First-principles data

r2SCAN predicts that akimotoite (magnesium metasilicate) (+3% (0001) biaxial strain, out-of-plane dimension fixed) (remark: without LO-TO splitting) has an ω_max(Γ) of 755 cm^-1. When unstrained MgSiO3 (R-3) is measured, the highest zone-centre phonon is 802 cm⁻¹ (powder, 293 K, Raman spectroscopy). PET-OMAD-S (machine-learned potential) predicts that Nb6PtAl (Pm-3) has a volume per atom of 16.9 Å3/atom.